According to GGA-PBE, Y2ScInN4 (space group I4/mmm) (-2% biaxial strain in the (110) plane) (remark: without LO-TO splitting) has a maximum zone-center phonon frequency (no LO-TO splitting) of 552 1/cm. According to PET-OMAD-S (machine-learned potential), Zn2AsBr (space group R3m) (+0.75% uniaxial strain along [11-20]) (remark: without LO-TO splitting) has a maximum zone-center phonon frequency (no LO-TO splitting) of 270 1/cm. According to SevenNet-l3i5 (machine-learned potential), Ti3Nb3Al2C4 (space group P-3m1) (remark: without LO-TO splitting) has a maximum zone-center phonon frequency (no LO-TO splitting) of 680 1/cm. According to PET-OMat-S+D3(BJ) (machine-learned potential), ordered Ge2.5Si0.5N4 (space group R-3m) (remark: without LO-TO splitting) has a maximum zone-center phonon frequency (no LO-TO splitting) of 836 1/cm. According to MACE-MPA-0 (machine-learned potential), indium borate (space group Pmmn) (remark: without LO-TO splitting) has a maximum zone-center phonon frequency (no LO-TO splitting) of 1482 1/cm. At the GGA-PBEsol level, CoFe (space group Pm-3m) (remark: without LO-TO splitting) shows a maximum zone-center phonon frequency (no LO-TO splitting) of 249 1/cm. At the GGA-PBE level, CrZrN2 (space group P4/mmm) (remark: without LO-TO splitting) shows a maximum zone-center phonon frequency (no LO-TO splitting) of 541 1/cm. When unstrained HfO2 (P21/c) is measured, the highest zone-centre phonon is 773 cm⁻¹ (Raman scattering). According to GGA-PBEsol, hafnium oxide (space group P4_2/nmc) (-1.5% biaxial strain in the (001) plane, other dimensions held) (remark: without LO-TO splitting) has a maximum zone-center phonon frequency (no LO-TO splitting) of 706 1/cm. At the GGA-PBE level, Sn5Si3 (space group P-43m) (remark: doubtful; without LO-TO splitting) shows a maximum zone-center phonon frequency (no LO-TO splitting) of 313 1/cm. At the MACE-MPA-0 (machine-learned potential) level, PbTi2SnO6 (space group P4mm) (remark: doubtful: it relaxed to a cell whose proportions differ from the given one's by over 8%; without LO-TO splitting) shows a maximum zone-center phonon frequency (no LO-TO splitting) of 801 1/cm. When unstrained ZnSe (zinc blende, F-43m) is measured, the highest zone-centre phonon is 205 cm⁻¹ (powder, 300 K, Raman scattering). According to PBEsol+D3(BJ)-ATM, zinc selenide (space group P4/nmm) (+1.5% biaxial strain in the (001) plane) (remark: without LO-TO splitting) has a maximum zone-center phonon frequency (no LO-TO splitting) of 237 1/cm. At the r²SCAN level, BaGa2H2 (space group P-3m1) (remark: without LO-TO splitting) shows a maximum zone-center phonon frequency (no LO-TO splitting) of 1478 1/cm.